Task: estimate the SCAN+rVV10 result for a neutral Al vacancy (V_Al) (site 5 of 6) in GaAl6N3P4 (R3m) (42-site supercell) (remark: doubtful).
Answer: total spin magnetic moment of the cell 0.359 Bohr magnetons and largest local magnetic moment (spin contribution) 0.043 Bohr magnetons

Task: estimate the HSE06 result for Pb2Sn2SeTe3 (C2/m).
Answer: theoretical largest gap near E_F 0.557 eV and theoretical energy separation between the highest filled and lowest empty states 0.557 eV

Task: estimate the PBEsol result for the (100) facet of copper indium aluminum selenide (Cu2InAlSe4) (I-42m) (8.5 Å thick layer).
Answer: specific surface energy 0.7 J m⁻²

Task: estimate the PBEsol result for the (100) facet of rubidium palladium hydride (Rb2PdH4) (I4/mmm) (15.0 Å thick layer).
Answer: ionization potential (IP) 4.7 eV

Q: What does GW (G0W0@r2SCAN) give for the (001) facet of lithium bismuth antimonide (Li9BiSb2) (Immm) (6.9 Å thick layer)?
A: The theoretical electronic band gap is 1.5 eV.

Task: estimate the HSE03 result for a neutral W vacancy (V_W) in Ta-W-Mo compound TaW2Mo3 (P4/mmm) (24-site supercell).
Answer: DOS within ~0.4 eV of E_F 0.570 states/eV per atom

Q: What does PBEsol give for a Pt-on-Ru substitution (Pt_Ru) (next to 4 Al and 4 Ti) in Ti-Ru-Al compound Ti3Ru4Al (Pmmm) (site fraction 1/16)?
A: The DOS within ~0.4 eV of E_F is 0.286 states/eV per atom.

Task: estimate the HSE06 result for a neutral Se interstitial (Se_i) in spinel magnesium scandium selenide (Fd-3m) (28-site supercell).
Answer: theoretical largest gap near E_F 1.756 eV and theoretical energy separation between the highest filled and lowest empty states 1.756 eV
As measured, undoped MgSc2Se4 (Fd-3m) has a band gap of 2.3 eV (powder, optical absorption).

Q: What does PET-OMat-S (machine-learned potential) give for an As-on-Si substitution (As_Si) in Ta2Ni2GeSi (Pmc21) (site fraction 1/4)?
A: The ΔE_sub is 0.7 eV.

Task: estimate the PBEsol result for the (100) facet of Na2ZnSiSe4 (I-4) (10.0 Å thick layer).
Answer: electron affinity (EA) 3.5 eV

Task: estimate the optPBE-vdW result for the (010) surface of Ca2Pt2GaSn3 (Cm) (10.9 Å film).
Answer: vacuum work function 4.0 eV

Q: What does PBEsol give for the Pd-Ni-Sn compound PdNiSn4 (P4/mmm)?
A: The DOS within ~0.4 eV of E_F is 0.421 states/eV per atom.

Task: estimate the HSE06 result for a neutral Pt-on-Cu antisite (site 1 of 2) in PtCu6Zn (P4/mmm) (32-atom cell).
Answer: DOS within ~0.4 eV of E_F 0.216 states/eV per atom

Task: estimate the r2SCAN result for a Si-on-P substitution (Si_P) (site 1 of 3) in In7N2P3As2 (P1) (site fraction 1/6).
Answer: a-axis lattice constant 4.007 angstrom, b 6.974 angstrom, c 12.12 angstrom, average distance from the impurity site to the 4 nearest atoms 2.536 angstrom and atomic volume change ΔΩ/Ω_0 0.311 %

Task: estimate the r2SCAN result for the (110) surface of Co5Pd (P4/mmm) (3.6 Å film).
Answer: net spin moment 1.6 μB/atom

Task: estimate the r2SCAN result for O substituting for N (site 1 of 2) in HfNb4MoN6 (R3) (1 in 24).
Answer: ΔE_sub -1.1 eV